Q: What does r2SCAN give for anhydrite (CaSO4) in Cmcm (remark: doubtful)?
A: The hole mass (harmonic mean over directions) is 3.593 m_e.

Task: estimate the r2SCAN result for LaAu in Cmcm (at 2 GPa).
Answer: theoretical band gap 0.00 eV

Q: What does PW91 give for monteponite (cadmium(II) oxide)?
A: The longitudinal speed of sound in a polycrystal is 5.093 km/s, the transverse speed of sound in a polycrystal is 2.595 km/s and the elastic Debye temperature is 362.9 K.
In the lab, CdO (Fm-3m) shows a Debye temperature of 255 K (NaCl structure, diffraction, divalent-ion scattering factors, X-ray Debye-Waller factors).

Q: What does r2SCAN give for LaScO3 (lanthanum scandate) in P3m1 (pressure: 3 GPa)?
A: The lattice constant a is 3.680 Å, the lattice constant c is 5.783 Å, the density is 5.677 g/cm³, the mean distance to the nearest neighbour is 2.188 Å, the shortest distance from La to its first shell of neighbours is 2.332 Å and the longest distance from La to its first shell of neighbours is 2.721 Å.
Experimentally, LaScO3 (perovskite, Pnma) at ambient pressure has a density of 5.786 g/cm³ (from unit-cell volume).

Q: What does r2SCAN give for LiF (lithium fluoride) in Fm-3m (pressure: 5 GPa)?
A: The volume is 7.5 Å³ per atom.
In the lab, LiF (Fm-3m) at ambient pressure shows a volume of 8.17 Å³/atom (diffraction).

Q: What does PBE give for W3VS7Se in P3m1 (-1% biaxial strain in the (0001) plane)?
A: The net moment is 0.07 μB per atom.

Task: estimate the HSE06 result for marcasite iron(II) disulfide in Pnnm (+2% biaxial (001) strain at constant perpendicular cell length).
Answer: theoretical band gap 1.99 eV

Q: What does PBEsol give for an ultrathin sheet of Ga5AlSe6 (biaxial in-plane strain ε = +1.5%) (remark: doubtful)?
A: The ionization potential is 5.73 eV.